At the DFT-r2SCAN level, ThHfZr4Ge2O16 (P2) shows a cell volume per atom of 11.6 Å³ per atom.
According to DFT-r2SCAN, L10 FePd (P4/mmm) has a maximum local magnetic moment of 3.27 μ_B, a magnetisation μ$_{0M}$ of 1.49 T, a Fermi-level spin polarization magnitude of 59 % and an E(lowest non-FM order) − E(FM) of 88 meV per magnetic atom. As measured, it has an ordered moment of 3.01 μB (for Fe, extrapolated from room temperature to 0 K, by neutron diffraction). As measured, FePd (L1_0, P4/mmm) has a saturation magnetisation of 1.37 T (298 K).
At the r2SCANh level, half-Heusler ScRhTe shows a magnetization M of 0.00 Bohr magnetons per atom.
According to DFT-r2SCAN, InAl11O17 (P63/mmc) has a formation energy per atom of -3.15 eV atom⁻¹.
According to Boltzmann equation in r2SCAN, tetragonal ZnGa$_2$SnN$_4$ (I$\bar{4}$, No. 82) has a proportion of κ$_L$ due to wave-like phonon tunnelling at room temperature (Boltzmann equation, r2SCAN) of 0.13 %, a κ$_{ph}$ anisotropy ratio (max/min, 300 K, r2SCAN-BTE) of 1.02, a lowest directional κ$_L$ at room temperature (r2SCAN, phonon BTE) of 62.96 W/m·K, a mean relative phonon linewidth at room temperature (BTE, r2SCAN) of 0.32 % and an orientationally averaged κ$_{lat}$ at room temperature from r2SCAN of 63.3 W/m·K.
At the DFT-HSE06 level, triclinic ordered CaSn$_{0.5}$Si$_{0.5}$O$_2$I$_{0.5}$Br$_{0.5}$ (P$\bar{1}$, No. 2) shows a calculated smallest direct gap of 4.47 eV and a calculated E$_g$^SOC of 4.22 eV.
At the HSE06, on the structure from r2SCAN+U, of the electrons alone, at long wavelengths level, cubic Na$_3$Li$_3$Fe$_3$(PO$_4$)$_4$ (I2$_1$3, No. 199) shows a refraction index of 1.595 and a birefringence of 0.000.
According to DFT-r2SCAN, the (010) surface of CuAlS2 (Pmc21) has an ionization energy of 5.14 eV.
At the AMSET without the carriers' screening of phonons (r2SCAN's bands fitted to HSE06's, with spin-orbit coupling) level, cubic ordered CdTe$_{0.875}$Se$_{0.125}$ (F$\bar{4}$3m, No. 216) shows a Fröhlich scattering fraction for holes in the impurity-free crystal at room temperature of 94 %, a ratio of the maximum p-type power factor along the best axis to the worst-axis power factor at the same carrier concentration (AMSET, 300 K) of 1.0, a peak thermoelectric power factor (PF) for holes along the most favorable axis calculated with AMSET at room temperature of 6.5 μW/(cm K²), an AMSET electrical conductivity at room temperature for a hole concentration of 10¹⁹ cm⁻³ of 57 S/cm and a hole mobility at p = 10¹⁹ cm⁻³ and 300 K (AMSET) of 36 cm² V⁻¹ s⁻¹.
At the linear response in r2SCAN level, SrGe2 (I41/amd) (spin-orbit: if heavy) shows a λ$_{ep}$ of 1.03.
According to r2SCAN+rVV10, orthorhombic ordered Cs$_{1.5}$K$_{0.5}$NaYOF$_5$ (Immm, No. 71) has a magnetization M of 0.00 Bohr magnetons per atom.
At the DFT-r2SCAN level, hexagonal K$_3$BaSi$_8$ (P6/mmm, No. 191) shows a crystallographic density D$_x$ of 2.66 g cm⁻³, a decomposition energy ΔE$_d$ (compound minus competing phases) of 119 meV atom⁻¹, an atomization energy per atom of 3.56 eV atom⁻¹ and a total density of states (TDOS) at E$_F$ of 0.44 per eV per atom.
At the DFT-HSE06 level, orthorhombic ZnMnSnN$_3$ (C222, No. 21) (temperature: 300) (remark: without scattering by spins, k-mesh untested) shows a phonon thermal conductivity in the direction of highest conductivity at room temperature from HSE06 Boltzmann transport calculations of 28.85 W/m·K, an average isotopically pure lattice thermal conductivity at room temperature (BTE, HSE06) of 27.12 W/m·K, a 300 K lattice thermal conductivity (LTC) along a from the Peierls–Boltzmann equation using HSE06 of 28.85 W/m·K, a lattice thermal conductivity along the b axis at room temperature from the Boltzmann transport equation with HSE06 of 21.71 W/m·K and a κ$_L$ along c at room temperature (HSE06, phonon BTE) of 27.02 W/m·K.
According to strained cells' stresses (r2SCAN), tetragonal CuHgZnGaTe$_4$ (I$\bar{4}$, No. 82) (temperature: 600, bands: hse06, carriers: holes, doping: 19) has a longitudinal elastic constant supplied to AMSET of 79 GPa.
According to DFT-HSE06, tetragonal SrI$_2$ (strontium iodide) (P4$_2$/mnm, No. 136) has a calculated E$_g$ of 4.83 eV.
At the r2SCAN, of the electrons alone, at long wavelengths level, In5Ge5Si5AsP4 (Pmn21) shows a refraction index of 3.475 and a birefringence of 0.127.
At the DFT-r2SCAN level, Li4Mg2GaAl (Cmm2) shows a calculated E$_g$ of 0.00 eV.
At the r2SCAN+rVV10 level, trigonal K$_2$SnSbCl (P3m1, No. 156) shows a magnetization M of 0.00 Bohr magnetons per atom.
According to DFT-HSE06, orthorhombic Cu$_2$CdSiTe$_2$Se$_2$ (Fmm2, No. 42) has a calculated smallest direct gap of 1.18 eV.
According to r2SCAN+U, with independent particles, monoclinic Ti$_2$O$_2$Te (C2, No. 5) has an extinction coefficient k of the film at 365 nm of 1.04 and a film refractive index at 365 nm of 2.73.
According to DFT-r2SCAN, a (1 1 3) slab of tetragonal Be$_3$SiAs$_2$Se$_2$ (P$\bar{4}$m2, No. 115) has a γ$_{surf}$ of 0.89 J m⁻².
At the DFT-r2SCAN level, β-boron oxide (Cmc2$_1$, No. 36) (temperature: 300) shows a c-axis κ$_{lat}$ at room temperature from first-principles Boltzmann transport (r²SCAN) of 113.21 W/m·K and a r2SCAN lattice thermal conductivity to linear CTE ratio κ$_L$/α at room temperature of 29.66 MW/m. When B2O3 (amorphous) is measured, the thermal conductivity is 0.58 W/(m K) (300 K).
According to DFT-r2SCAN, cubic MgZrRhTl (F$\bar{4}$3m, No. 216) has a crystallographic density D$_x$ of 9.61 g cm⁻³, a decomposition energy ΔE$_d$ (compound minus competing phases) of 158 meV atom⁻¹ and an atomization energy per atom of 4.06 eV atom⁻¹.
According to DFT-r2SCAN, orthorhombic TaW$_5$ (Cmmm, No. 65) has a formation energy per atom of -0.07 eV atom⁻¹.